DFT results

Within TPSS, substitutional In on the Mg site (InMg) in Mg$_{2}$Ag (I4/mmm, No. 139) (1-in-18 replacement) (remark: doubtful: it includes the strain energy of another functional's geometry) is found to have a substitution energy of 0.13 eV. CuAl2-type Zr$_{2}$Ni(101) (t$_{film}$ = 8.2 Å) was studied in PBE, where its work function equals 3.52 eV. Within rev-vdW-DF2, a two-dimensional crystal of alpha-germanium monosulfide (3-layer-thick film) is found to have an ionization energy of 5.10 eV. Experimentally, GeS (orthorhombic (GeS-type, Pnma)) has an ionisation energy of 5.7 eV (photoemission). TlBiSeTe(11-20) (R3m, No. 160) (t$_{film}$ = 8.7 Å) was studied in PBEsol, where its electron affinity equals 3.78 eV. Sc$_{2}$SnGeSb$_{2}$Te$_{8}$ (C222, No. 21) was studied in PET-OMat-S (machine-learned potential), where its volume equals 31.8 Å³/atom. Within HSE06@PBE, a two-dimensional crystal of Sn$_{2}$SSe$_{3}$ (Pc, No. 7) (2-layer-thick film) is found to have a calculated band gap of 1.51 eV. Within PBE, VNbN2 (P3m1) is found to have a lattice constant a of 3.106 Å, a lattice constant c of 5.721 Å, a density of 5.972 g/cm³, a mean distance to the nearest neighbour of 1.908 Å and a shortest distance between two atoms of 1.838 Å. Within SevenNet-l3i5 (machine-learned potential), WGeSi (I4mm, No. 107) is found to have a shear modulus (Hill average) of 94.16 GPa, a Young's modulus (Hill average) of 246.6 GPa, an elastic constant C11 of 300.7 GPa, an elastic constant C12 of 234.9 GPa, an elastic constant C13 of 94.43 GPa and an elastic constant C33 of 494.7 GPa. Within HSE06@PBE, a two-dimensional crystal of Ge$_{2}$SSe (Pmc2$_{1}$, No. 26) (3-layer-thick film) (remark: doubtful) is found to have an ionization energy of 4.88 eV. As measured, Ge2SSe (alloy, Pnma) has an ionisation energy of 5.6 eV (XPS). Na$_{3}$PS$_{2}$Se$_{2}$ (P2$_{1}$, No. 4) was studied in LDA (remark: doubtful: it includes the strain energy of another functional's geometry), where its energy of formation equals -0.86 eV/atom. InGaMgO$_{4}$(11-20) (R3m, No. 160) (t$_{film}$ = 6.7 Å) was studied in MACE-MPA-0 (machine-learned potential), where its surface energy equals 1.05 J/m2. LiSbTe$_{2}$(11-20) (P-3m1, No. 164) (t$_{film}$ = 8.5 Å) was studied in PBE, where its electron affinity equals 4.06 eV. TiCd (P4/nmm, No. 129) was studied in PBEsol, where its volume equals 18.2 Å³/atom. In the lab, it shows a volume of 18.88 Å³/atom (diffraction). A (111) film of Pt (about 14 Å thick, with Ru for the outermost Pt) was studied in PBEsol, where its work function equals 5.38 eV. ZrTiGe2 (P-6m2) was studied in PET-OMat-S (machine-learned potential), where its energy of formation equals -0.60 eV/atom. Neutral Ti on the Nb site (TiNb) in NbTi$_{3}$Si$_{4}$ (Pmmm, No. 47) (32-atom supercell, +1% in-plane biaxial strain, (001)-oriented in the ordered crystal's frame, pure-element reservoirs) was studied in PBEsol, where its defect formation energy equals -0.33 eV. Ti$_{2}$V$_{2}$CN(100) (C2/m, No. 12) (t$_{film}$ = 6.8 Å) was studied in PBEsol, where its surface energy equals 2.71 J/m2. Within r2SCAN, a neutral vacant Sc site (VSc) in ScZnInO$_{4}$ (R3m, No. 160) (simulation box of 28 atoms) is found to have a net spin moment of the cell of 3 μB and a largest spin moment on one atom of 0.372 μB. A neutral vacant S site (VS) (site 6 of 8) in Zr$_{2}$WMoS$_{8}$ (P3m1, No. 156) (simulation box of 36 atoms) was studied in PBE+D3(BJ), where its density of states within about 0.4 eV of the Fermi level equals 0.284 states/eV per atom. Within PBE, HgZnSeSO$_{8}$ (Pm, No. 6) is found to have a calculated widest gap near the Fermi level of 1.951 eV and a calculated gap between filled and empty levels of 1.951 eV. Within rev-vdW-DF2, VCrO$_{2}$Cl$_{2}$ (Pmm2, No. 25) is found to have a largest spin moment on one atom of 2.881 μB. A neutral vacant In site (VIn) (site 1 of 2) in InGaN$_{2}$ (P3m1, No. 156) (32-atom supercell, +2.4% in-plane biaxial strain, (0001)-oriented in the ordered crystal's frame) was studied in PBE, where its net spin moment of the cell equals 2.9 μB and its largest spin moment on one atom equals 0.245 μB. A neutral Se vacancy in ZrSSe (P-6m2) (24-atom cell, from the pure elements) was studied in PET-MAD-S 1.6 (machine-learned potential) (remark: doubtful: it includes the strain energy of another functional's geometry), where its defect formation energy equals 2.18 eV. Within optB88-vdW, a neutral interstitial O atom (O$_{\mathrm{i}}$) in CdZnS$_{2}$ (P3m1, No. 156) (vs. pure elements, 36 atoms/cell) (remark: doubtful: it includes the strain energy of another functional's geometry) is found to have a defect formation energy of 0.09 eV. TaMnSi$_{4}$(100) (C2/m, No. 12) (t$_{film}$ = 3.9 Å) was studied in PBE, where its mean distance to the nearest neighbour equals 2.476 Å, its distance between the film's outermost nuclei equals 2.453 Å and its shortest distance between two atoms equals 2.426 Å. Within rev-vdW-DF2, a neutral Te vacancy (next to 3 Sc) in ScGe2SbTe5 (P3m1) (36-atom cell) (remark: doubtful) is found to have a net spin moment of the cell of 0.454 μB and a largest spin moment on one atom of 0.072 μB. Within PBE, the (001) surface of rutile SnO2 (P42/mnm) (4.8 Å film) (remark: doubtful: it includes the strain energy of another functional's geometry) is found to have a surface energy of 1.92 J/m2. Within PBE, neutral Se on the Pd site (SePd) in PtPdTe$_{2}$Se$_{2}$ (Pm, No. 6) (simulation box of 24 atoms) is found to have a density of states within about 0.4 eV of the Fermi level of 0.374 states/eV per atom. Within PBE, Cl substituting for O (next to 1 Fe and 3 In) in In2MnFeO6 (P-6m2) (4.17% Cl) (remark: not the ground state) is found to have a lattice constant a of 3.394 Å, a lattice constant c of 12.60 Å, a mean distance from the doped site to its 4 nearest neighbours of 2.497 Å and a change in volume per atom of 3.765 %. A two-dimensional crystal of HfZrSnSe$_{6}$ (P312, No. 149) (3-layer-thick film) was studied in PBE+D3(BJ) (remark: doubtful), where its work function equals 5.69 eV. Within PBEsol, Mg$_{2}$LaNi(001) (Cmcm, No. 63) (t$_{film}$ = 4.1 Å) is found to have a work function of 3.26 eV. Within PET-OMAD-S (machine-learned potential), Sc3YIn2Al3N9 (P31m) is found to have a volume of 10.8 Å³/atom.